DFT results

[BLYP] BaSrSi in No. 62, (100)-oriented surface, 4.2 Å slab (remark: doubtful: the gap is so narrow that the bands may be crossed or inverted): computed band gap = 0.06 eV
[r²SCAN] CdZn2Se3 in No. 9, (010)-oriented surface, 6.1 Å slab: computed band gap = 2.16 eV
[PBEsol] CoTi2Se4 in C2/m: computed band gap = 0.00 eV
[HSE12s] Ru4Ir4Ni in I4/mmm, (110) surface, 11.3 Å film: computed band gap = 0.00 eV
[HSE06] Ti4Zn2Al3Ga3 in No. 8: computed band gap = 0.00 eV
[HSE06] TaTi2Mo5 in No. 131: computed band gap = 0.00 eV
[HSEsol] Ag3AsS4 in No. 121: computed band gap = 1.44 eV
[GW (G₀W₀@r²SCAN)] Rb2Te5 in No. 12, (001)-oriented surface, 15.3 Å slab: computed band gap = 1.34 eV
[HSEsol+SOC] TiGeTe6 in No. 12, nanosheet, thickness of 2 layers: computed band gap = 0.57 eV
[optB88-vdW] CaY5Ru4 in No. 123: computed band gap = 0.00 eV
[HISS] Ir5Pt in No. 123, (110)-oriented surface, 7.7 Å slab: computed band gap = 0.00 eV
[PBEsol] CsRu2As2 in No. 139: computed band gap = 0.00 eV
[TASK] KZnP in No. 187, (11-20)-oriented surface, 12.1 Å slab: computed band gap = 2.55 eV
[SCAN+rVV10] SrRhO6At in No. 149: computed band gap = 0.61 eV
[HSE06] LaCoC in No. 14, (010)-oriented surface, 6.2 Å slab: computed band gap = 0.37 eV
[HSE06] InGa2As2Sb in No. 8, (010)-oriented surface, 4.2 Å slab: computed band gap = 2.00 eV
[r²SCAN] Ga2AlAsTe3 in Cm, (010) surface, 8.2 Å film: computed band gap = 1.39 eV
[HSEsol] La3Pd6Zn2Al in P-3m1, (10-10) surface, 4.9 Å film: computed band gap = 0.00 eV
[r²SCAN+rVV10] LaCN2F in P21/m, (110) surface, 9.4 Å film: computed band gap = 3.32 eV
[HSE06] SrTe in No. 194, (10-10)-oriented surface, 11.9 Å slab: computed band gap = 2.61 eV [measured: bulk SrTe (Fm-3m): smallest direct gap 3.6 eV (optical spectroscopy)]
[TASK] Pt4Ag in C2/m, (001) surface, 17.9 Å film: computed band gap = 0.00 eV
[HSE06] YNiAlGa in No. 36: computed band gap = 0.00 eV
[HSE06] KBiS2 in No. 164: computed band gap = 1.95 eV [measured: KBiS2 (R-3m): band gap 1.55 eV (powder, diffuse reflectance)]
[PBEsol] CuNiCo6Al4 in I4/mmm: computed band gap = 0.00 eV